Calculated properties

Q: What does r²SCAN with spin-orbit coupling give for ordered ZrBr1.5Cl0.5 (Pm, No. 6)?
A: The spin splitting at the top of the valence band with the r2SCAN meta-GGA is 67 meV, the conduction-band-edge spin splitting calculated with r²SCAN is 11 meV and the valley splitting at the valence band maximum (r2SCAN) is 67 meV.

Q: What does PBE give for NaLaAsH (P-6m2, No. 187)?
A: The magnetic moment per atom is 0.00 Bohr magnetons per atom.

Task: estimate the r²SCAN+U result for manganese rhodium titanium oxide (Mn2RhTiO6) (P1, No. 1).
Answer: largest local moment 4.01 Bohr magnetons, magnetization 0.00 T and energetic preference for ferromagnetism over the lowest-lying alternative ordering -4 meV per magnetic atom

Task: estimate the PBE result for nickel phosphide (NiP) (Pbca, No. 61).
Answer: mean atomic volume 12.8 Å³/atom
As measured, NiP (Pbca) has a volume of 12.72 Å³/atom (diffraction).

Q: What does HSE06 give for B2PN (I-42d)?
A: The calculated E_g (direct) is 3.33 eV.

Q: What does r²SCAN+D4 with independent particles and HSE06's gap give for (P4S4)(NH3)2 (P1, No. 1) (gap: HSE06, wavelength: 589, thickness: 500)?
A: The ion-clamped dielectric constant within the independent-particle approximation (IPA) is 4.61.

Task: estimate the r²SCAN result for the Lu-Ni-Al compound Lu2Ni2Al (Immm, No. 71).
Answer: formation energy -0.58 eV per atom

Task: estimate the r²SCAN result for europium tin oxide (Eu3SnO) (Pm-3m, No. 221).
Answer: magnetic moment per atom 4.20 Bohr magnetons per atom

Q: What does r²SCANh give for otavite (CdCO3) (R-3c)?
A: The mean atomic volume is 11.4 Å³/atom.
Measurements on it find a volume of 11.39 Å³/atom (diffraction).

Task: estimate the r²SCAN+rVV10 result for GdV3Te6 (P-1).
Answer: formation energy -0.77 eV per atom

Task: estimate the PBE result for the Ti-Ta compound TiTa (Pm-3m, No. 221).
Answer: theoretical density 10.84 g/cc, signed distance to the hull of all other phases (positive above) 111 meV atom⁻¹, E_coh per atom 6.60 eV per atom and D(E_F) 2.17 per eV per atom

Task: estimate the HSE06 result for thortveitite-type Mg2As2O7.
Answer: calculated E_g (direct) 5.56 eV

Task: estimate the PBE force theorem result for copper iron fluoride (CuFeF6) (P21/c, No. 14) (transition: Curie).
Answer: Curie-Weiss temperature Θ_CW from force-theorem exchange parameters -165 K, magnon bandwidth from the magnetic force theorem 559 meV and spin-wave stiffness constant (magnetic force theorem) 1010 meV Å²

Task: estimate the r²SCAN+rVV10 result for rubidium platinum antimonide (RbPt4Sb2) (Cmcm, No. 63).
Answer: formation energy -0.37 eV per atom

Q: What does r²SCAN give for MnCrSbO6 (P-421m, No. 113) (remark: the magnetic order is undecided)?
A: The largest local moment is 2.43 Bohr magnetons, the magnetization is 0.00 T, the absolute DOS spin polarization at E_F is 0.0 % and the energetic preference for ferromagnetism over the lowest-lying alternative ordering is -3 meV per magnetic atom.

Q: What does r²SCAN give for yttrium bismuth gallium oxide (Y2BiGaO6) (Cmc21, No. 36)?
A: The theoretical density is 6.60 g/cc and the E_coh per atom is 5.81 eV per atom.

Q: What does r²SCAN give for the Ba-Au-Sn compound BaAuSn (P63/mmc, No. 194)?
A: The theoretical density is 7.81 g/cc, the E_coh per atom is 3.68 eV per atom and the D(E_F) is 0.78 per eV per atom.

Q: What does r²SCAN give for rubidium yttrium fluoride (Rb3YF6) (P21/c, No. 14)?
A: The centroid of the occupied Rb p-projected density of states is -6.73 eV and the energy of the F p band bottom relative to the Rb p band top is 5.17 eV.

Task: estimate the r²SCAN result for 2H-BaMnO3 (P63/mmc, No. 194).
Answer: energy released on CO2 uptake 1.28 eV per molecule and gravimetric CO2 uptake in the first step 18.3 %

Q: What does r²SCAN+rVV10 give for Y2CBr2 (R-3m, No. 166)?
A: The calculated energy gap is 1.14 eV.

Task: estimate the r²SCAN result for Sr8Fe2O7N2 (C2/m).
Answer: largest local moment 2.76 Bohr magnetons and magnetization 0.00 T

Task: estimate the r²SCAN result for the U-Hf compound U2Hf (P6/mmm, No. 191) (ISPIN = 1).
Answer: K_0 118 GPa

Q: What does r²SCAN give for K2Fe3Se4 (Ibam)?
A: The calculated E_g (direct) is 0.59 eV.

Q: What does HSE06 give for Rb2Hf(BO3)2 (R-3m)?
A: The calculated energy gap is 5.77 eV.